{"formula": "CuAu2AsTe4", "sg": "I-42m", "xc": "r²SCAN+SOC", "V/N [A^3/atom]": 29}
{"formula": "B-tantalum pentoxide", "sg": "C2/c", "xc": "BEEF-vdW", "V/N [A^3/atom]": 12, "observed": "Ta2O5 (Pmmm): volume 12.73 Å³/atom (diffraction)"}
{"formula": "HgSnN2", "sg": "I-42d", "xc": "HSE06", "V/N [A^3/atom]": 16}
{"formula": "La2AlSn", "sg": "Amm2", "xc": "MACE-MPA-0 (machine-learned potential)", "V/N [A^3/atom]": 31}
{"formula": "HgBe3STe3", "sg": "Amm2", "xc": "r²SCAN+rVV10", "V/N [A^3/atom]": 23}
{"formula": "SrMgAl", "sg": "P4/nmm", "xc": "r²SCAN+SOC", "V/N [A^3/atom]": 30}
{"formula": "Hf2BTe", "sg": "R-3m", "xc": "HSE06", "V/N [A^3/atom]": 19}
{"formula": "Y3LuGa3B", "sg": "Cm", "xc": "GGA-PBEsol", "V/N [A^3/atom]": 21}
{"formula": "Ag2ICl", "sg": "P4/mmm", "xc": "vdW-DF3-opt2", "V/N [A^3/atom]": 25}
{"formula": "Mg2ZnCdSe4", "sg": "Cm", "case": "+1% biaxial strain parallel to (010)", "xc": "r²SCAN", "V/N [A^3/atom]": 26}
{"formula": "TaRuBi", "sg": "F-43m", "xc": "LDA", "V/N [A^3/atom]": 20}
{"formula": "NbIrLi", "sg": "P-62m", "xc": "PET-OMat-S (machine-learned potential)", "V/N [A^3/atom]": 15}
{"formula": "SrAuH3", "sg": "R3m", "xc": "r²SCAN+rVV10", "V/N [A^3/atom]": 14}
{"formula": "Mg3STe2", "sg": "P-3m1", "case": "+2% biaxial strain parallel to (10-10)", "xc": "GGA-PBEsol", "V/N [A^3/atom]": 23}
{"formula": "CaY2O4", "sg": "Fd-3m", "xc": "LDA", "V/N [A^3/atom]": 15}
{"formula": "cubic aluminum arsenide", "case": "pressurized to 3 GPa", "xc": "SCAN", "V/N [A^3/atom]": 22, "observed": "AlAs (F-43m) at ambient pressure: volume 22.67 Å³/atom (diffraction)"}